Benchmark for C6H8N2O2 (P-1)

Volume: calculated: r2SCAN+rVV10 8.28 Å³/atom | lab: 8.79 Å³/atom (150 K, diffraction)